- Hg3(BO3)2 (R-3c): r2SCAN cell volume per atom 14.0 A^3/atom [observed: volume 13.55 Å³/atom (293 K, diffraction)]
- seifertite (SiO2) (Pbcn): PBE cell volume per atom 7.9 A^3/atom [observed: SiO2 (P3221): volume 12.55 Å³/atom (diffraction)]
- tetragonal NaMoH₅ (#129): PBE cell volume per atom 7.9 A^3/atom
- trigonal Cd(OH)₂ (#164): r2SCAN+rVV10 cell volume per atom 9.7 A^3/atom [observed: Cd(OH)2 (Cm): volume 9.85 Å³/atom (diffraction)]
- monoclinic Ca₂ScSbO₆ (#12): r2SCANh cell volume per atom 12.2 A^3/atom
- LiB3O5 (C2): r2SCAN cell volume per atom 9.4 A^3/atom [observed: LiB3O5 (Pna21): volume 9.06 Å³/atom (298 K, diffraction)]
- orthorhombic Sc₁₂NiSi₇ (#44), nonmagnetic calculation: PBE cell volume per atom 19.2 A^3/atom
- cubic W₃Tc (#225): r2SCAN cell volume per atom 15.5 A^3/atom